Computed values

[DFT-r2SCAN] K2SnTe3 [P-1]: depth of the in-gap state of the self-trapped hole = 1.09 eV, self-trapping energy E_ST of a hole = 0.39 eV
[DFT-r2SCAN] Fe2Co2Ga [R-3m, rhombohedral]: ΔH_f = -0.2 eV atom⁻¹
[DFT-r2SCAN] AgGe3Te4 [Pm, monoclinic]: net spin moment = 0.0 μB/atom
[DFT-r2SCAN] yttrium ruthenate (Y2Ru2O7) [Fd-3m, cubic], He(i): binding energy of a single interstitial He atom = -1.23 eV, partial atomic volume of a single added He atom = 2.6 Å3, change in the cell's net magnetic moment due to a single helium interstitial = 0.00 Bohr magnetons
[r2SCAN+rVV10] calcium scandate (CaSc2O4) [Pnma, orthorhombic]: energy of the next band above the CBM at the same k-point, relative to the CBM = 0.52 eV, minimum VB1–VB2 splitting over states near the VBM = 0.00 eV, hole effective mass in the lightest direction = 1.42 m₀, m_h* along the heaviest direction = 4.68 m₀, depth of the highest opposite-spin valence state below the valence band maximum = 0.00 eV, splitting between the top two valence bands at the VBM = 0.10 eV
[DFT-r2SCAN] Be2TeSe [I-42d, tetragonal], (103) face: specific surface energy = 0.7 J/m²
[a hydrogen-like model (on r2SCAN's band mass)] In2S3 [I41/amd], Pb on S's site (remark: a hydrogen-like estimate): donor ionisation energy (E_C − E_D) = 0.02 eV
[an estimate of Ce³⁺'s light (PBEsol ΔSCF and a learned potential's force constants, scaled to measurement)] KGd(CO3)2 [C2/c]: est. Ce(III) 5d-to-4f transition energy in emission = 3.17 eV
[DD-RSH-CAM with spin-orbit coupling] PbMg8Hg3S12 [P1]: calculated energy by which the lowest direct gap exceeds the band gap with the DD-RSH-CAM functional = 0.35 eV
[DFT-r2SCAN] ScTi3N4 [R-3m, rhombohedral]: shear modulus = 197 GPa, modulus of elasticity = 476 GPa
[learned potential, on a structure that it relaxed and DFT didn't] Li2MnW2O8 [P-1], (-111) surface, slab: large: MLIP adsorption energy of CO at the MLIP-relaxed geometry, without DFT relaxation = -0.38 eV
[DFT-r2SCAN] LiPdBi [I4mm, tetragonal], (110) face: work function = 4.1 eV